At the MACE-MPA-0 (machine-learned potential) level, CuPtO3 (Cmmm) shows a mean atomic volume of 11.1 Å3/atom.

At the r²SCAN level, CuNiLa2 (P21/m) shows a mean atomic volume of 24.0 Å3/atom.

Experiment gives unstrained BaZnO2 (P3121) a volume of 16.84 Å³/atom (diffraction). At the r²SCAN level, BaZnO2 (P3121) (-1.6% biaxial strain in the (10-10) plane) shows a mean atomic volume of 16.6 Å3/atom.

Experiment gives C6H3Cl2NO2 (P21/m) at ambient pressure a volume of 13.26 Å³/atom (293 K, diffraction). At the PET-OMat-S+D3(BJ) (machine-learned potential) level, C6H3Cl2NO2 (P21/m) (at 4 GPa) shows a mean atomic volume of 10.4 Å3/atom.

At the PBEsol level, Nb2Cu3Al (P63/mmc) shows a mean atomic volume of 13.8 Å3/atom.

According to r2SCAN+D3(BJ), TiHf2Se4Te2 (C2/m) has a mean atomic volume of 26.2 Å3/atom.

According to BEEF-vdW, ZrGeSi4N8 (I-4) has a mean atomic volume of 11.0 Å3/atom.

Experimentally, unstrained Ag3Sn (Pmmn) has a volume of 18.49 Å³/atom (diffraction). According to PET-OMat-S (machine-learned potential), Ag3Sn (P63/mmc) (+0.8% biaxial strain in the (10-10) plane) has a mean atomic volume of 19.5 Å3/atom.